Calculated properties

DFT-PBE predicts that β-tritin tetranitride in No. 176 has a ΔH<sub>f</sub> of 0.44 eV per atom.
PET-MAD-S 1.6 (machine-learned potential) predicts that ideal beta-cristobalite germanium oxide has an average volume per atom of 20.6 Å³ per atom. Experiment gives GeO2 (P42/mnm) a volume of 9.22 Å³/atom (diffraction).
DFT-PBEsol gives fluorite TiO2 in Fm-3m (remark: without LO-TO splitting) a highest-frequency Γ mode without LO–TO splitting of 579 1/cm. Experiment gives TiO2 (rutile, P42/mnm) a highest zone-centre phonon of 24.78 THz (B2g mode, Raman scattering).
SevenNet-0 (machine-learned potential) gives a 2D sheet of tungsten molybdenum sulfide WMoS<sub>4</sub> (+1% in-plane uniaxial strain perpendicular to the shortest lattice vector) a strain energy per atom of 0.759 meV atom⁻¹ and an in-plane uniaxial stress (+ tensile, − compressive) of 0.825 N/m.
PET-OMat-S (machine-learned potential) gives Ge2Bi2Te5 in Cm (-1% biaxial strain in the (100) plane) an average volume per atom of 33.7 Å³ per atom.
DFT-r2SCAN predicts that L10 PdAu in P4/mmm has a ΔE vs. P4/nmm order of -37.22 meV atom⁻¹.
PET-OMAD-S (machine-learned potential) gives the hafnium zirconium carbide HfZr<sub>3</sub>C<sub>4</sub> in No. 215 a ΔH<sub>f</sub> of -0.22 eV per atom.
RPBE predicts that InGa3O6 in Cm has a calculated electronic band gap of 1.44 eV. Measurements on (In0.25Ga0.75)2O3 (alloy) find a band gap of 4.55 eV (PLD film).